molybdomenite (PbSeO$_{3}$) | optB88-vdW | volume 17 Å3/atom [experiment: volume 16.00 Å³/atom (diffraction)]
Li$_{4}$S$_{3}$O in P3m1 | PBEsol | volume 14 Å3/atom
SrCu$_{2}$O$_{3}$ in Pmmn | r2SCAN | volume 13 Å3/atom
BaSrZrTiO$_{6}$ in F-43m | PBE+U | volume 14 Å3/atom
InGaCdO4 in Cm | PBEsol | volume 13 Å3/atom
AlAg3 in Pm-3m | EAM (force field) | volume 17 Å3/atom
TaMoAs$_{2}$I$_{2}$ in Cm | PBE+D3(BJ) | volume 22 Å3/atom
orthorhombic WP | PBEsol | volume 14 Å3/atom [experiment: volume 14.39 Å³/atom (diffraction)]
3C-SiC in F-43m | PBEsol | volume 10 Å3/atom [experiment: volume 10.35 Å³/atom (diffraction)]
spinel Y$_{2}$ZnSe$_{4}$ | PBEsol | volume 26 Å3/atom
anti-Ruddlesden-Popper Ca$_{4}$Sb$_{2}$O in I4/mmm | r2SCAN | volume 26 Å3/atom [experiment: volume 25.53 Å³/atom (diffraction)]
GeSi5 in Imm2 | PBEsol | volume 21 Å3/atom
Co$_{3}$NiCu$_{2}$ in C2/m | LDA | volume 10 Å3/atom
ZrTiSe4 in P2/m | PBE+D3(BJ) | volume 22 Å3/atom [experiment: volume 23.13 Å³/atom (diffraction)]
SnSi$_{2}$O$_{6}$ in C2 | PBEsol | volume 14 Å3/atom
ordered Ge$_{0.125}$Si$_{0.875}$ in Cm | GFN1-xTB (tight binding) | volume 22 Å3/atom